Calculated properties

Crystal, Space group, Case, Theory, Remark, Result, experiment
Mg4Te3S, "Amm2, orthorhombic", -, HSE06, -, calculated minimum direct energy gap 2.545 eV, -
NbPt3, Pmmn, -, r2SCAN, -, mean atomic volume 15.7 Å^3/atom, NbPt3 (P21/m): volume 15.35 Å³/atom (diffraction)
MgBeSi2As4, "I-4, tetragonal", -, MACE-MPA-0 (machine-learned potential), -, K0 71 GPa, -
CrTi3P4, "P2/m, monoclinic", -, PBEsol+DMFT, not the ground state, largest lasting magnetic moment of any d shell in the paramagnetic regime 1.778 μB; largest unscreened (instantaneous) d-shell local moment 2.528 μB, -
Rb2LiAsF6, "Fm-3m, cubic", -1.2% uniaxial strain along [001], PBEsol, doubtful, reciprocal of the direction-averaged inverse hole effective mass 2.429 m₀, -
FeNbF6, "Fm-3m, cubic", spins alternating (001) planes, vdW-DF2, -, density of states within about 0.4 eV of the Fermi energy 0.614 states/eV per atom; maximum local spin moment 3.556 μB, -
Ga2AlB2N5, "R3m, rhombohedral", at 3 GPa, LAK, -, mean atomic volume 9.1 Å^3/atom, -
plutonium trichloride (PuCl3), "P63/mmc, hexagonal", -, PBEsol+SOC, -, net spin moment 1.17 μB/atom, -